Simulation summary

Within PBEsol, trigonal Mg6Pd2Cu in P-3m1, #164 is found to have a N(E) within ~0.4 eV of EF of 0.335 states/eV per atom. orthorhombic Y4CoNi2Ga in Pmm2, #25 was studied in HSE06, where its N(E) within ~0.4 eV of EF equals 0.564 states/eV per atom. Within HSE12, neutral antisite zirconium on the palladium sublattice (site 2 of 2) in tetragonal ZrPd3 in I4/mmm, #139 (supercell of 32 atoms) is found to have a N(E) within ~0.4 eV of EF of 0.277 states/eV per atom. trigonal La3Rh9P2 in P-3m1, #164 was studied in HSE06, where its N(E) within ~0.4 eV of EF equals 0.504 states/eV per atom. Within SCAN, a neutral native strontium interstitial in tetragonal Sr4YSe5 in I4/m, #87 (supercell of 30 atoms) is found to have a N(E) within ~0.4 eV of EF of 0.325 states/eV per atom. Sn substituting for Pd in PdAl2 in Fm-3m (1 in 16) was studied in PBEsol (remark: doubtful), where its N(E) within ~0.4 eV of EF equals 0.343 states/eV per atom. Within LDA, cubic iron monoaluminide (FeAl) in Pm-3m, #221 is found to have a N(E) within ~0.4 eV of EF of 1.237 states/eV per atom, a spin polarization near EF of -48.41 % and a maximum local spin moment of 0.661 Bohr magnetons. When it is measured, the ordered moment is 0 μB (for Fe). Zirconium-site hafnium (8-fold site) in hexagonal Zr5Ge3N in P63/mcm, #193 (Hf doping level: 5%) was studied in PBEsol, where its N(E) within ~0.4 eV of EF equals 0.455 states/eV per atom.